| crystal | space group | case | theory | remark | result | experiment |
|---|---|---|---|---|---|---|
| TaMo | Cmmm | - | GGA-PBE | - | volume 16.9 Å³/atom | - |
| PtPdNi2 | Cm | spins alternating (100) planes | DFT-LDA | - | density of states within about 0.2 eV of the Fermi level 2.410 states/eV per atom; mean Fermi velocity 1.805 10⁵ m/s; largest spin moment on one atom 0.000 μB | - |
| Pd3Ni3Cd2N2 | P4mm | - | MACE-MPA-0 (machine-learned potential) | doubtful: it relaxed to a cell whose proportions differ from the given one's by over 8% | lowest optical phonon at the zone centre (negative if imaginary) 48.37 cm⁻¹ | - |
| CoNi | R-3m | - | revTPSS | - | net magnetic moment 1.14 μB/atom | CoNi (Fm-3m): saturation moment per atom = 1.2 μB (extrapolated to 0 K and infinite field, magnetic induction) |
| TaW2CN2 | P3m1 | at 2 GPa | MACE-MPA-0 (machine-learned potential) | - | volume 12.0 Å³/atom | - |
| ordered W0.5Mo0.5Te2 | - | two-dimensional (2D) nanosheet, +0.8% biaxial strain in its plane | GGA-PBEsol | - | ionization energy 4.87 eV | - |
| alpha-quartz SiO2 | P3221 | -1% uniaxial strain along [11-20] | PET-MAD-S 1.6 (machine-learned potential) | - | volume 12.6 Å³/atom | unstrained SiO2 (P3221): volume = 12.56 Å³/atom (298 K, diffraction) |
| Hg5SSe2Te2 | Imm2 | - | MS2 | - | formation energy -0.15 eV/atom | - |
| NaCl-type SnS | - | - | PET-MAD-S 1.6 (machine-learned potential) | - | shear modulus (Hill average) 28.00 GPa; Young's modulus (Hill average) 72.01 GPa; energy relative to the Pnma structure 82.22 meV/atom; Poisson's ratio (Hill average) 0.286; longitudinal speed of sound in a polycrystal 4.296 km/s; transverse speed of sound in a polycrystal 2.352 km/s | SnS (Pnma): shear modulus = 23.11 GPa (polycrystal, 97% dense, ultrasonic speeds), Young's modulus = 39.6 GPa (ultrasonic pulse echo), Poisson's ratio = 0.251 (polycrystal, 97% dense, ultrasonic longitudinal and transverse speeds), longitudinal speed of sound = 3715 m/s (ultrasonic pulse echo), transverse speed of sound = 1701 m/s (ultrasonic pulse echo) |
| In2SbBr | - | sheet, on the lattice of In2SbCl | HSE06 hybrid DFT | - | electron affinity 3.20 eV | - |
| B20 FeSi | - | +1% biaxial strain in the (111) plane | PBE0 | - | calculated band gap 2.28 eV | unstrained FeSi (P213): band gap = 0.06 eV (electrical transport) |
| ordered AlAs0.5Sb0.5 | R3m | +1% uniaxial strain along [11-20] | SevenNet-0 (machine-learned potential) | without LO-TO splitting | highest zone-center phonon frequency 312 cm-1 | - |
| Ca2GaPb | Amm2 | - | PBE+D3(BJ) | doubtful: it includes the strain energy of another functional's geometry | formation energy -0.53 eV/atom | - |
| Y2ScInN4 | R3m | -4.5% biaxial strain in the (0001) plane, other dimensions held | vdW-DF-C09 | - | mean electron effective mass 0.32 m_e | - |
| CrMnPBi | P3m1 | - | GGA-PBEsol | - | density of states within about 0.2 eV of the Fermi level 0.744 states/eV per atom; mean Fermi velocity 2.792 10⁵ m/s; spin polarisation near the Fermi level -3.32 %; largest spin moment on one atom 2.447 μB | - |
| ordered In0.5Sc0.5N | Cm | - | r2SCAN0 | - | calculated smallest direct gap 3.463 eV | - |